{"compound": "AlF6LiZn", "space_group": "P-31c", "method": "SevenNet-0 (machine-learned potential)", "enthalpy of formation [eV/atom]": -2.98}
{"compound": "AlYO3", "space_group": "P3m1", "lab value": "AlYO3 (perovskite, Pnma): formation enthalpy = -1813.4 kJ/mol (298 K)", "method": "DFT (PBEsol)", "enthalpy of formation [eV/atom]": -3.11}
{"compound": "LiMgNiY2", "space_group": "Cmmm", "method": "DFT (PBEsol)", "enthalpy of formation [eV/atom]": -0.18}
{"compound": "ordered AlP0.5As0.5", "space_group": "R3m", "method": "DFT (PBE)", "enthalpy of formation [eV/atom]": -0.58}
{"compound": "CaGe2", "space_group": "I4/mmm", "method": "DFT-LDA", "remark": "doubtful: it includes the strain energy of another functional's geometry", "enthalpy of formation [eV/atom]": -0.38}
{"compound": "CGePbSn", "space_group": "P-4m2", "method": "DFT-LDA", "enthalpy of formation [eV/atom]": 0.81}
{"compound": "Ga2TeSe", "space_group": "P3m1", "method": "PET-MAD-S 1.6+D3(BJ) (machine-learned potential)", "enthalpy of formation [eV/atom]": -0.54}
{"compound": "h-boron nitride", "space_group": "P6_3/mmc", "lab value": "formation enthalpy = -1.318 eV/atom (hexagonal, 298 K)", "method": "vdW-DF-cx", "enthalpy of formation [eV/atom]": -1.51}
{"compound": "NiFe", "space_group": "C2/m", "method": "r2SCAN meta-GGA", "remark": "doubtful: it includes the strain energy of another functional's geometry", "enthalpy of formation [eV/atom]": -0.02}
{"compound": "NbSiC2", "space_group": "P63mc", "method": "DFT (PBEsol)", "enthalpy of formation [eV/atom]": 0.13}
{"compound": "AsCd3Sb", "space_group": "Cmme", "method": "PET-MAD-S 1.6 (machine-learned potential)", "enthalpy of formation [eV/atom]": 0.02}
{"compound": "O6SSeSr2", "space_group": "Pm", "method": "DFT (PBEsol)", "enthalpy of formation [eV/atom]": -2.15}
{"compound": "Cl6K3P", "space_group": "Fm-3m", "method": "MACE-MPA-0 (machine-learned potential)", "enthalpy of formation [eV/atom]": -1.43}
{"compound": "PtSSe3Sn", "space_group": "Pm", "method": "DFT-LDA", "remark": "doubtful: it includes the strain energy of another functional's geometry", "enthalpy of formation [eV/atom]": -0.41}
{"compound": "HfS4Sn", "space_group": "Imma", "method": "MACE-MPA-0 (machine-learned potential)", "enthalpy of formation [eV/atom]": -0.95}
{"compound": "Ba2O9SrTi3", "space_group": "Amm2", "method": "SevenNet-l3i5 (machine-learned potential)", "enthalpy of formation [eV/atom]": -3.11}
{"compound": "C5Si4Ti2", "space_group": "R-3m", "method": "rev-vdW-DF2", "remark": "doubtful: it includes the strain energy of another functional's geometry", "enthalpy of formation [eV/atom]": -0.27}
{"compound": "ordered Sn0.1Si0.4Ge0.5", "space_group": "Cm", "method": "PET-OMat-S (machine-learned potential)", "enthalpy of formation [eV/atom]": 0.05}
{"compound": "delta′-dititanium nitride", "lab value": "Ti2N (P42/mnm): formation enthalpy = -397.4 kJ/mol, or -1.373 eV/atom (handbook value quoted as experimental)", "method": "DFT-LDA", "enthalpy of formation [eV/atom]": -1.62}
{"compound": "As2GeS2Te2", "space_group": "Imm2", "method": "PET-OMat-S (machine-learned potential)", "enthalpy of formation [eV/atom]": 0.04}
{"compound": "ordered HgS0.375Se0.375Te0.25", "space_group": "P3m1", "method": "r2SCAN+D3(BJ)-ATM", "enthalpy of formation [eV/atom]": -0.21}
{"compound": "SbCoS3", "space_group": "P4mm", "method": "rev-vdW-DF2", "enthalpy of formation [eV/atom]": -0.24}
{"compound": "L12 Fe3Ge", "method": "DFT (PBE)", "enthalpy of formation [eV/atom]": -0.10}
{"compound": "MnP-type nickel monosilicide", "lab value": "formation enthalpy = -20.5 kcal/mol (298 K, listed as formation energy)", "method": "DFT (PBEsol)", "enthalpy of formation [eV/atom]": -0.59}
{"compound": "Na2CrP2O8", "space_group": "Pba2", "method": "PBE+U", "enthalpy of formation [eV/atom]": -2.45}
{"compound": "C2SiZr", "space_group": "P3m1", "method": "PW91", "remark": "doubtful: it includes the strain energy of another functional's geometry", "enthalpy of formation [eV/atom]": -0.11}
{"compound": "AlBe", "space_group": "P-6m2", "method": "DFT-LDA", "enthalpy of formation [eV/atom]": 0.36}
{"compound": "alpha-Si3N4", "space_group": "P31c", "lab value": "formation enthalpy = -828.7 kJ/mol (powder, 298.15 K, fluorine combustion calorimetry)", "method": "r2SCAN meta-GGA", "remark": "doubtful: it includes the strain energy of another functional's geometry", "enthalpy of formation [eV/atom]": -1.22}
{"compound": "scandium aluminate", "space_group": "Pm-3m", "method": "MACE-MPA-0 (machine-learned potential)", "enthalpy of formation [eV/atom]": -3.00}
{"compound": "ordered Si0.5Ge0.5", "space_group": "P3m1", "method": "PET-OMAD-S (machine-learned potential)", "enthalpy of formation [eV/atom]": 0.01}
{"compound": "Ca2Ni3O6Sr", "space_group": "Cmmm", "method": "r2SCAN meta-GGA", "remark": "doubtful: it includes the strain energy of another functional's geometry", "enthalpy of formation [eV/atom]": -2.04}
{"compound": "TiVCrN3", "space_group": "P3m1", "method": "DFT (PBE)", "enthalpy of formation [eV/atom]": -1.05}